| Formula | Symmetry | System | Method | Remark | Result | measured |
|---|---|---|---|---|---|---|
| cubic double perovskite Sr2GaSbO6 | - | +2% biaxial (110) strain at constant perpendicular cell length | PET-MAD-S 1.6+D3(BJ) (machine-learned potential) | - | E_strain 11.72 meV/atom; average in-plane normal stress (+ tensile, − compressive) 7.372 GPa | - |
| Ga1 In1 N6 Sc4 | C2/m, No. 12 | -4.5% (001) biaxial strain | PET-OMat-S+D3(BJ) (machine-learned potential) | - | volume per atom 10.6 Å³/atom | - |
| Cd4 Se3 Te1 | P3m1, No. 156 | +2.4% biaxial (0001) strain at constant perpendicular cell length | hybrid DFT (HSE06) | - | calculated smallest direct gap 0.900 eV | - |
| Fe3 Ga1 O6 | R3, No. 146 | - | MACE-MPA-0 (machine-learned potential) | - | K0 154 GPa | - |
| rock-salt BaO | Fm-3m | - | DFT (r2SCAN) | without LO-TO splitting | highest Γ-point phonon frequency 114 cm-1 | highest zone-centre phonon = 146 cm⁻¹ (infrared TO mode) |
| Al3 As2 In1 Sb2 | Pmm2, No. 25 | - | PBE+D3 | - | minimum optical phonon frequency ω_min at the Γ point (imaginary modes negative) 52.90 cm-1 | - |
| Hf4 N3 | I4/mmm, No. 139 | - | PET-OMat-S (machine-learned potential) | - | formation energy per atom -1.59 eV atom⁻¹ | - |
| hexagonal Na3Sb | P63/mmc, No. 194 | uniaxial strain ε = +1% along [1-100] | DFT (r2SCAN) | - | E_strain 0.240 meV/atom; σ_uniaxial (tensile > 0) 0.363 GPa | - |
| Ga5AlP6 | P3m1 | +6.75% shear strain between [0001] and [1-100] | HSE06@PBE | - | calculated smallest direct gap 2.366 eV | - |
| InNaO | P4/mmm | +1.5% biaxial strain in the (110) plane | DFT (PBEsol) | - | lattice strain perpendicular to the (110) planes -0.879 % | - |
| C3 Nb1 Ta1 Ti1 | P3m1, No. 156 | - | vdW-DF | - | DOS within ~0.2 eV of EF 0.332 states/eV per atom | - |
| Pb4SSeTe2 | Pmm2 | +1.6% biaxial strain in the (001) plane | DFT (PBEsol) | doubtful: the gap is so narrow that the bands may be inverted | directional harmonic mean hole mass ⟨1/mh*⟩⁻¹ 0.104 m₀ | - |